r2SCAN run on Ra2PbTiO6 in Fm-3m finished: calculated band-gap energy = 1.7 eV
DD-RSH-CAM with spin-orbit coupling run on monoclinic ordered ZnGe0.5Si0.5N2 in #4 finished: calculated band-gap energy = 4.8 eV
HSE06+D3 run on rhombohedral ordered Sn0.2Ge0.8Te in #160 finished: calculated band-gap energy = 0.6 eV
r2SCAN run on orthorhombic CoNi2Ga2Ge in #63 finished: calculated band-gap energy = 0.0 eV
HSE06 run on monoclinic Cu2Be13Te14 in #6 finished: calculated band-gap energy = 0.8 eV
HSE06+D3 run on rhombohedral Sb2SiTe4 in #166 finished: calculated band-gap energy = 0.0 eV
G0W0 with spin-orbit coupling run on orthorhombic ZnBeTe2 in #33 finished: calculated band-gap energy = 2.9 eV
r2SCAN run on AgScV2Te4 in Pmna finished: calculated band-gap energy = 0.8 eV
HSE06 with spin-orbit coupling run on α-molybdenum ditelluride finished: calculated band-gap energy = 1.2 eV; vs experiment: band gap = 0.88 eV (2H, 300 K, infrared measurement at ambient conditions)
HSEsol run on Cu4Ge2HI4Br in P-3m1 finished: calculated band-gap energy = 1.1 eV
DD-r2SCANH run on cubic Fe2VAl in #225 finished: calculated band-gap energy = 0.4 eV
TASK run on tetragonal Ba2AuInO4 in #123 finished: calculated band-gap energy = 2.8 eV